Benchmark for KCdAu3(CN)6 (P312)

Volume
- calculated, r2SCAN: 19.67 Å³/atom
- calculated, r²SCANh: 19.86 Å³/atom
- lab: 19.72 Å³/atom (300 K, diffraction)